Calculated properties

* orthorhombic TaRu (Cmmm, #65): r²SCAN-L electronic DOS in a window of about ±0.2 eV centered on the Fermi energy 0.866 states/eV per atom, mean Fermi speed 4.349 10⁵ m/s
* hexagonal Zr2PtPdGa2 (P-6m2, #187): PBEsol electronic DOS in a window of about ±0.2 eV centered on the Fermi energy 0.542 states/eV per atom, Drude plasma energy ħω_p averaged over directions 5.487 eV, in-plane Drude plasma frequency 3.627 eV, Drude ħω_p (c-axis component) 8.001 eV, product of resistivity and electron mean free path, averaged over directions 9.941 10⁻¹⁶ Ω m², basal-plane ρλ 21.68 10⁻¹⁶ Ω m²
* monoclinic YCuAl (C2/m, #12): r²SCAN electronic DOS in a window of about ±0.2 eV centered on the Fermi energy 0.571 states/eV per atom, Drude plasma energy ħω_p averaged over directions 4.002 eV, product of resistivity and electron mean free path, averaged over directions 14.60 10⁻¹⁶ Ω m²
* hexagonal SrAg3Si2 (P6/mmm, #191): optB88-vdW electronic DOS in a window of about ±0.2 eV centered on the Fermi energy 0.495 states/eV per atom
* cubic CuPtAgAl (F-43m, #216): BLYP electronic DOS in a window of about ±0.2 eV centered on the Fermi energy 0.321 states/eV per atom, mean Fermi speed 10.75 10⁵ m/s
* tetragonal Ti2WNbRu4 (P4/mmm, #123): rev-vdW-DF2 electronic DOS in a window of about ±0.2 eV centered on the Fermi energy 1.363 states/eV per atom
* cubic Cu3Si (Pm-3m, #221): PBEsol+SOC electronic DOS in a window of about ±0.2 eV centered on the Fermi energy 0.291 states/eV per atom, mean Fermi speed 9.626 10⁵ m/s
* trigonal Y2ZnAl3 (P3m1, #156), in the unit cell of Y2ZnGa3: PBEsol electronic DOS in a window of about ±0.2 eV centered on the Fermi energy 0.467 states/eV per atom, Drude plasma energy ħω_p averaged over directions 3.607 eV, in-plane Drude plasma frequency 3.791 eV, Drude ħω_p (c-axis component) 3.207 eV, product of resistivity and electron mean free path, averaged over directions 17.86 10⁻¹⁶ Ω m², basal-plane ρλ 16.77 10⁻¹⁶ Ω m²
* ε-FeSi-type NiSi, ε_[111] = -2.4%, uniaxial: r²SCAN+rVV10 electronic DOS in a window of about ±0.2 eV centered on the Fermi energy 0.303 states/eV per atom
* hexagonal Ti6AgAl (P-6m2, #187): r²SCAN (remark: doubtful: the average over energy may be far from the value at the Fermi level itself, and can even change the other way) electronic DOS in a window of about ±0.2 eV centered on the Fermi energy 1.398 states/eV per atom
* tetragonal Y2NBi (P4/nmm, #129): r²SCAN+SOC electronic DOS in a window of about ±0.2 eV centered on the Fermi energy 0.069 states/eV per atom
* VWSi2C4 (P3m1): BLYP electronic DOS in a window of about ±0.2 eV centered on the Fermi energy 0.406 states/eV per atom
* Ta3Ru (Pm-3n): LDA electronic DOS in a window of about ±0.2 eV centered on the Fermi energy 0.629 states/eV per atom
* Ti3MoC2N2 (P4mm): r²SCAN electronic DOS in a window of about ±0.2 eV centered on the Fermi energy 0.420 states/eV per atom
* Mg4Au3Ga (P4/mmm): PBEsol electronic DOS in a window of about ±0.2 eV centered on the Fermi energy 0.294 states/eV per atom
* NiMoO3 (R-3), +1% biaxial strain in the (0001) plane: r²SCAN+rVV10 electronic DOS in a window of about ±0.2 eV centered on the Fermi energy 0.318 states/eV per atom, near-EF spin polarization 71.60 %, maximum spin magnetic moment on a single atom 1.488 μ_B, strain-induced change in total energy 1.995 meV atom⁻¹, average in-plane stress (σxx + σyy)/2 (tensile > 0) 2.994 GPa
* tetragonal MgZrSb (P4/nmm, #129): rev-vdW-DF2 electronic DOS in a window of about ±0.2 eV centered on the Fermi energy 0.293 states/eV per atom
* permingeatite (Cu3SbSe4): r²SCAN electronic DOS in a window of about ±0.2 eV centered on the Fermi energy 0.259 states/eV per atom
* Ag8CuNi (Cmmm), +3% biaxial strain in the (001) plane: HISS (remark: doubtful) electronic DOS in a window of about ±0.2 eV centered on the Fermi energy 0.214 states/eV per atom, strain-induced change in total energy 7.397 meV atom⁻¹
* L12 Pt3Sn (Pm-3m), +1% biaxial strain in the (001) plane: HSE06 electronic DOS in a window of about ±0.2 eV centered on the Fermi energy 0.217 states/eV per atom, mean Fermi speed 3.797 10⁵ m/s, strain-induced change in total energy 2.313 meV atom⁻¹, average in-plane stress (σxx + σyy)/2 (tensile > 0) 2.250 GPa
* L21 TiCo2Al: vdW-DF-cx electronic DOS in a window of about ±0.2 eV centered on the Fermi energy 0.547 states/eV per atom, mean Fermi speed 2.911 10⁵ m/s, near-EF spin polarization 44.70 %, maximum spin magnetic moment on a single atom 0.515 μ_B [experiment: ordered moment 0.35 μB (for Co)]
* ScNb2Al (P4/mmm): LDA (VWN) (remark: doubtful: the average over energy may be far from the value at the Fermi level itself, and can even change the other way) electronic DOS in a window of about ±0.2 eV centered on the Fermi energy 0.779 states/eV per atom
* hexagonal LaNi3Cu2 (P6/mmm, #191), (0001) plane strained biaxially by +1.2%: MS-B86bl electronic DOS in a window of about ±0.2 eV centered on the Fermi energy 0.594 states/eV per atom
* hexagonal RuCuAl2 (P6_3mc, #186): HSE06 (remark: doubtful) electronic DOS in a window of about ±0.2 eV centered on the Fermi energy 0.268 states/eV per atom
* rhombohedral SrIrCuZn (R3m, #160): r²SCAN+D3(BJ)-ATM electronic DOS in a window of about ±0.2 eV centered on the Fermi energy 0.408 states/eV per atom, mean Fermi speed 5.111 10⁵ m/s
* tetragonal W2NbIr (P4_2/mmc, #131), in the unit cell of Ta2NbIr: HSE06 electronic DOS in a window of about ±0.2 eV centered on the Fermi energy 0.945 states/eV per atom
* tetragonal Lu4CNO2 (I4/mmm, #139): WC electronic DOS in a window of about ±0.2 eV centered on the Fermi energy 0.165 states/eV per atom
* ω-Nb (P6/mmm), +3% uniaxial strain along [1-100]: HSEsol electronic DOS in a window of about ±0.2 eV centered on the Fermi energy 0.829 states/eV per atom, mean Fermi speed 5.463 10⁵ m/s, strain-induced change in total energy 9.550 meV atom⁻¹, uniaxial tensile stress (negative in compression) 5.847 GPa
* cubic Rh3Ir (Pm-3m, #221): optB88-vdW electronic DOS in a window of about ±0.2 eV centered on the Fermi energy 1.345 states/eV per atom, mean Fermi speed 4.882 10⁵ m/s
* tetragonal LaPtGa3 (I4mm, #107): PBEsol electronic DOS in a window of about ±0.2 eV centered on the Fermi energy 0.454 states/eV per atom, isotropic shear modulus μ (Hill approximation) 38.29 GPa, Hill-averaged Young's modulus 101.8 GPa, stiffness matrix element C11 140.4 GPa, stiffness matrix element C12 65.60 GPa, stiffness matrix element C13 84.10 GPa
* Ni5SiAs (P4/mmm), +1% uniaxial strain along [001]: PBEsol electronic DOS in a window of about ±0.2 eV centered on the Fermi energy 0.534 states/eV per atom, strain-induced change in total energy 0.260 meV atom⁻¹, uniaxial tensile stress (negative in compression) 0.881 GPa
* MgZr2Pd3 (P4/mmm): LDA electronic DOS in a window of about ±0.2 eV centered on the Fermi energy 0.829 states/eV per atom